Calculated properties

SnAu2Sc2 (P4/mbm) was studied in r²SCAN+rVV10, where its calculated density equals 9.96 g/cm³, its energy relative to the most stable decomposition products equals 38 meV per atom, its cohesive energy of the solid equals 4.72 eV atom⁻¹ and its DOS(EF) equals 0.34 per eV per atom.
Co3Pd5 (Cmmm) was studied in DFT (r2SCAN), where its largest site-resolved magnetic moment equals 2.21 Bohr magnetons, its volume magnetization μ0M equals 0.81 T, its Fermi-level spin polarization magnitude equals 61 % and its E(lowest non-FM order) − E(FM) equals 46 meV per magnetic atom.
CrGaTeO6 (P4_2nm) was studied in hybrid DFT (HSE06), where its calculated direct gap Eg^dir equals 3.70 eV.
Within revTPSS, carbon at an interstitial site in Al5Ni2Ho (Immm) (remark: 4f moments left out) is found to have a binding energy of a single interstitial C atom of -1.43 eV, a V(host + one C atom) − V(host) of 13.9 Å³ and a change in total magnetic moment of the cell on adding one C atom of 0.00 Bohr magnetons.
V2ScO6 (C2/m) was studied in r²SCAN+U, where its volume per atom equals 11 A^3/atom.
Within r²SCAN+U, MoV3O6 (R-3) is found to have a ΔHf of -2.3 eV atom⁻¹.
Within DFT (r2SCAN), Ru3Ta2Ca (P4/mmm) is found to have a compression modulus of 152 GPa.
Ti8AlC4 (P63/mmc) was studied in DFT (r2SCAN), where its volume per atom equals 13 A^3/atom.
The (110) surface of Cs2RbYF6 (Fm-3m) was studied in DFT (r2SCAN), where its surface energy per unit area equals 0.3 J m⁻².
Within DFT (r2SCAN), NiZrSi2 (Cmcm) is found to have a calculated density of 5.89 g/cm³, an energy relative to the most stable decomposition products of 9 meV per atom, a cohesive energy of the solid of 5.69 eV atom⁻¹ and a DOS(EF) of 0.19 per eV per atom.
Sm2Se2S (Cmcm) was studied in hybrid DFT (HSE06) (remark: 4f levels left out), where its calculated direct gap Eg^dir equals 1.63 eV and its calculated band gap including spin-orbit coupling equals 1.09 eV.
Al2HoSi2 (P-3m1) was studied in DFT (r2SCAN) (remark: 4f moments left out), where its net spin moment equals 0.0 μB/atom.
Within DFT (r2SCAN), Nb6InBi (Pm-3) (remark: the magnetic order is undecided) is found to have a net spin moment of 0.1 μB/atom.
Within hybrid DFT (HSE06), Rb3CrNb4P8O32 (P1) is found to have a calculated density of 3.10 g/cm³ and an energy relative to the most stable decomposition products of 32 meV per atom.
Within DFT (r2SCAN), the (1 1 2) surface of MoB-type WB is found to have a surface energy per unit area of 2.4 J m⁻².
Within r²SCAN+rVV10, the (0 1 0) surface of HfCd3Ag8Ge4Te12Se4 (Cm) (remark: perhaps lowered by a distortion) is found to have a surface energy per unit area of 0.3 J m⁻².
Within r²SCAN+rVV10, Bi2PbS4 (R-3m) is found to have a calculated density of 6.84 g/cm³, an energy relative to the most stable decomposition products of 27 meV per atom and a cohesive energy of the solid of 3.42 eV atom⁻¹. Experimentally, Bi2PbS4 (galenabismuthite, Pnma) has a density of 7.04 g/cm³ (298 K).
Within DFT (r2SCAN), the (0 0 1) surface of Zn2Au8Sb (C2/m) is found to have a work function Φ of 4.7 eV.
Within hybrid DFT (HSE06), chalcopyrite CdSiP2 is found to have a calculated direct gap Eg^dir of 2.02 eV, a calculated band gap including spin-orbit coupling of 2.01 eV, a calculated density of 3.96 g/cm³ and an energy relative to the most stable decomposition products of -102 meV per atom. Experimentally, it has a smallest direct gap of 2.65 eV (chalcopyrite, 293 K, thermoreflectance), a band gap of 2.2 eV and a density of 4 g/cm³ (chalcopyrite).
Within r²SCAN+rVV10, the (001) surface of Na2CdSnS4 (I-42m) (remark: may be polar) is found to have a surface energy per unit area of 1.2 J m⁻².
Within r²SCAN+rVV10, Nb3Te2 (I4/mmm) (spin-unpolarized) is found to have a calculated Eg of 0.0 eV.
The (0001) surface of Cu3O2 (R-3m) was studied in DFT (r2SCAN), where its surface energy per unit area equals 0.3 J m⁻².
Within r²SCAN+rVV10, the (2 0 -1) surface of TlSb15Br48 (Cm) is found to have a surface energy per unit area of 0.1 J m⁻².
Within DFT (r2SCAN), BaNi2As2O8 (R-3) is found to have a compression modulus of 70 GPa.
Within DFT (r2SCAN), the (10-17) surface of Ga2SrSb2 (R-3m) is found to have a surface energy per unit area of 0.6 J m⁻².
Within DFT (r2SCAN), Al3OsEr2 (P6_3/mmc) is found to have a volume per atom of 19 A^3/atom.
La3InN (Cmcm) was studied in DFT (r2SCAN), where its volume per atom equals 27 A^3/atom. Experimentally, La3InN (Pm-3m) has a volume of 26.96 Å³/atom (diffraction).
Within r²SCAN+rVV10, WK2O4 (C2/m) is found to have a shear modulus μ of 11 GPa and a Young's modulus E of 30 GPa.
Within DFT (r2SCAN), the (010) surface of PdPt31S32 (Immm) is found to have a valence band maximum below the vacuum level of 5.8 eV.
Within r²SCAN+rVV10, Al3LaGe3 (R-3) is found to have a compression modulus of 65 GPa.
Sb2AsSe2 (R-3m) was studied in r²SCAN+D4, where its IP of the freestanding monolayer equals 5.344 eV, its vacuum potential step across an isolated monolayer equals 0.00 eV, its calculated bandgap difference ΔEg (isolated layer minus bulk crystal) equals 0.00 eV, its areal magnetization of an isolated monolayer equals 0 μB per nm² and its area-normalized exfoliation energy equals 20.1 meV/Å^2.
Within hybrid DFT (HSE06), PtGe7Te16 (I-4) is found to have a calculated Eg of 0.0 eV.